{"compound": "lanthanum lutetium aluminum oxide (LaLuAl2O6)", "space_group": "R32", "system": "+3% biaxial strain parallel to (0001)", "method": "PBE0@PBE", "computed band-gap energy [eV]": 7.11}
{"compound": "rock-salt GeS", "space_group": "Fm-3m", "method": "HSE06 hybrid DFT", "remark": "doubtful: the k-points may have missed a band edge, or a crossing of bands", "computed band-gap energy [eV]": 0.29, "measured": "GeS (orthorhombic, Pnma): band gap = 1.74 eV (4.2 K)"}
{"compound": "lead tin titanium oxide (Pb2SnTiO6)", "space_group": "P4mm", "method": "HSE06 hybrid DFT", "computed band-gap energy [eV]": 2.93}
{"compound": "ordered AlP0.5As0.5", "space_group": "R3m", "system": "+2% biaxial strain parallel to (0001)", "method": "PBE+D3(BJ)", "computed band-gap energy [eV]": 1.45}
{"compound": "ordered W0.5Mo0.5O3", "space_group": "P4/mmm", "system": "external pressure of 3 GPa", "method": "GLLB-SC", "computed band-gap energy [eV]": 1.53}
{"compound": "In2Ga5AlN8", "space_group": "P3m1", "method": "HSE06@PBE", "computed band-gap energy [eV]": 1.56}
{"compound": "WNi", "space_group": "P4/mmm", "system": "-1.6% biaxial strain in the (001) plane", "method": "r2SCAN meta-GGA", "computed band-gap energy [eV]": 0.00}
{"compound": "ordered Zn0.5Cd0.25Hg0.25Te", "space_group": "P-42m", "method": "GGA-PBEsol", "computed band-gap energy [eV]": 0.17}
{"compound": "ceria (CeO2)", "system": "uniaxially strained by +1.5% along [111]", "method": "GGA-PBE", "computed band-gap energy [eV]": 1.84, "measured": "unstrained CeO2 (fluorite, Fm-3m): band gap = 3.2 eV (single crystal, UV-visible absorption)"}
{"compound": "Li2NbBiO6", "space_group": "R-3", "system": "-0.75% uniaxial strain along [0001]", "method": "PBE0@PBE", "computed band-gap energy [eV]": 3.73}
{"compound": "NiAs2", "space_group": "C2/c", "method": "HSE06 hybrid DFT", "computed band-gap energy [eV]": 1.22, "measured": "NiAs2 (β, rammelsbergite, marcasite type, Pnnm): band gap = 0.05 eV (ceramic, thermal gap, approximate, from data at 400-500 K, resistivity vs temperature)"}
{"compound": "In2GaAs2Sb", "space_group": "P3m1", "method": "WC", "computed band-gap energy [eV]": 0.00}
{"compound": "copper aluminum chloride (CuAlCl4)", "space_group": "Cmmm", "system": "external pressure of 6 GPa", "method": "PBE+D3", "computed band-gap energy [eV]": 1.32, "measured": "CuAlCl4 (P-42c) at ambient pressure: optical gap = 4.39 eV (powder, diffuse reflectance)"}
{"compound": "yttrium scandium indium nitride (YScIn2N4)", "space_group": "Pm", "system": "+1.5% biaxial strain parallel to (001)", "method": "GGA-PBEsol", "computed band-gap energy [eV]": 1.10}
{"compound": "PtNiSi2", "space_group": "Pmn21", "system": "+2.4% uniaxial strain along [100]", "method": "GGA-PBEsol", "computed band-gap energy [eV]": 0.00}
{"compound": "PbZrO3", "space_group": "Amm2", "system": "+2.25% shear strain between [001] and [010]", "method": "HSE06@PBE", "computed band-gap energy [eV]": 3.60}
{"compound": "titanium bismuth ruthenium oxide (TiBiRu2O6)", "space_group": "R3", "system": "+3% biaxial strain parallel to (11-20)", "method": "vdW-DF-cx", "computed band-gap energy [eV]": 0.00}
{"compound": "TiSi3O8", "space_group": "Cmmm", "system": "-0.8% biaxial strain parallel to (100)", "method": "r2SCANh", "computed band-gap energy [eV]": 3.28}
{"compound": "ZnO", "space_group": "P42/mnm", "method": "GW (G₀W₀@PBE)", "computed band-gap energy [eV]": 1.87, "measured": "ZnO (phase not stated): band gap = 3.2 eV (probably optical gap)"}
{"compound": "TiO2", "space_group": "P6222", "method": "HSE06 hybrid DFT", "computed band-gap energy [eV]": 5.05, "measured": "TiO2 (phase not stated): band gap = 3.2 eV (bulk)"}
{"compound": "Ag2PbGeS4", "space_group": "Ama2", "method": "HSE06@PBE", "computed band-gap energy [eV]": 2.33, "measured": "band gap = 1.82 eV (absorption onset)"}
{"compound": "ordered Pb2Hf0.5Zr0.5SnO6", "space_group": "Amm2", "method": "HSE06@PBE", "computed band-gap energy [eV]": 3.44}
{"compound": "Pt2Si", "space_group": "P63/mmc", "system": "at 10 GPa", "method": "r2SCAN meta-GGA", "computed band-gap energy [eV]": 0.00}
{"compound": "WTa7", "space_group": "P2/m", "method": "PW91", "computed band-gap energy [eV]": 0.00}